Computed values

[GGA-PBEsol] KBa2O6Br (R-3): shear modulus (Hill average) = 23.17 GPa, Young's modulus (Hill average) = 63.29 GPa, elastic constant C11 = 97.91 GPa, elastic constant C12 = 60.77 GPa, elastic constant C13 = 68.22 GPa
[HSE] HfZnO₃ (R3̄): calculated smallest direct gap = 6.033 eV
[HSE] manganese aluminum (Imma), treated as non-magnetic: calculated band gap = 0.00 eV
[PBEsol+DMFT] MnHgF2 (C2/m), +2% biaxial strain in the (001) plane: largest lasting moment of a d shell in the paramagnet = 4.925 μB, largest instantaneous moment of a d shell = 4.933 μB
[GGA-PBEsol] CoTa₆C₃S₆ (C2/m): calculated band gap = 0.00 eV
[r²SCAN] MnNi2Zn (R-3m), on the lattice of MnIr2Zn: density of states within about 0.4 eV of the Fermi level = 0.577 states/eV per atom, spin polarisation near the Fermi level = -3.03 %, largest spin moment on one atom = 4.016 μB
[EAM (force field)] Co₄WTa₅ (P4/mmm): volume = 14.8 Å³/atom
[optB88-vdW] InNiTlF₆ (P312): volume = 16.9 Å³/atom
[HSE] PbTa₃C (Cmcm): density of states within about 0.2 eV of the Fermi level = 0.436 states/eV per atom
[LDA] Ir₂Ca₃Sr₂ (C2/m): volume = 26.6 Å³/atom
[EV93] Ti3Co3IrAl (C2221): magnetic moment = 0.37 μB/atom
[r²SCAN] LiRhSi2O6 (R3): hole mass (harmonic mean over directions) = 3.096 m_e
[Stillinger-Weber (force field)] Mo₂WS₆, two-dimensional crystal, both in-plane lattice constants changed by +1.5%: energy relative to the unstrained cell = 5.183 meV/atom, mean in-plane stress, positive in tension = 1.928 N/m
[SOGGA11] In₄P₃Bi (I4̄2m): volume = 28.9 Å³/atom
[rVV10] C₉H₅F₃MoO₃ (P1), under 2 GPa (remark: without LO-TO splitting): highest zone-center phonon = 3219 cm-1 [experiment: C9H5F3MoO3 (P1) at ambient pressure: highest zone-centre phonon = 3126 cm⁻¹ (ATR infrared spectroscopy)]
[mBEEF] CdV (P2₁/m) (remark: doubtful: it includes the strain energy of another functional's geometry): formation energy = 0.23 eV/atom
[SevenNet-l3i5 (machine-learned potential)] Pb2HfZrO6 (Fm-3m) (remark: without LO-TO splitting): highest zone-center phonon = 808 cm-1
[r²SCAN] OsZr₂Si₂ (C2/m), in the unit cell of Zr₂FeSi₂: mean distance to the nearest neighbour = 2.491 Å, mean distance from the Os site to its 4 nearest neighbours = 2.357 Å
[r²SCAN] HgK₂SiTe₄ (I4̄2m): electron effective mass = 0.34 m_e
[r²SCAN] ordered Cd₀.₄Zn₀.₆S₀.₈Te₀.₂ (R3m): median energy of the optical transitions = 5.519 eV
[BLYP] Pt₂Ta (Fd3̄m) (remark: doubtful: it includes the strain energy of another functional's geometry): formation energy = -0.15 eV/atom
[SevenNet-l3i5 (machine-learned potential)] SnTl₂F₆ (Fm3̄m): volume = 19.6 Å³/atom
[PET-OMAD-S (machine-learned potential)] GeSn₈C (R3m) (remark: without LO-TO splitting): highest zone-center phonon = 503 cm-1
[r²SCAN+D3(BJ)] C6H14N2 (P21/c), +1.5% biaxial strain in the (001) plane: hole mass (harmonic mean over directions) = 2.237 m_e